First-principles data

Sn2SeTe3, ultrathin sheet
functional: PW91
remark: doubtful
ionization potential: 5.21 eV

trigonal MoSSe (space group P3m1, no. 156)
functional: PBE+D3(BJ)
computed band gap: 0.51 eV
experimental value: MoSSe (P3m1): optical gap = 1.78 eV (film, 1 layer, 0 K, photoluminescence of the neutral exciton)